Computed values

When ordered Ba0.5Sr0.5BrF [#99] is calculated with DFT-r2SCAN, the cell volume per atom is 23.7 A^3/atom. When SrRhC2 [Amm2] is calculated with DFT-r2SCAN, the cell volume per atom is 15.6 A^3/atom. When C10H12CdCl2CuN4O7 [#2] is calculated with r2SCAN+rVV10, the cell volume per atom is 10.8 A^3/atom. We ran DFT-r2SCAN on FeNiP [#189] and found that its cell volume per atom is 11.0 A^3/atom. We ran r2SCAN+rVV10 on Cs2YbMgAs2 [#115] and found that its cell volume per atom is 32.7 A^3/atom. We ran DFT-r2SCAN on Ni8Zn2In [#12] and found that its cell volume per atom is 11.7 A^3/atom. When Ac4N2Te2S [C2/m] is calculated with r2SCAN+rVV10, the cell volume per atom is 29.2 A^3/atom. We ran r2SCAN+rVV10 on C18H10Cl2N2O4 [#14] and found that its cell volume per atom is 10.1 A^3/atom. In the lab, it shows a volume of 10.73 Å³/atom (305 K, diffraction).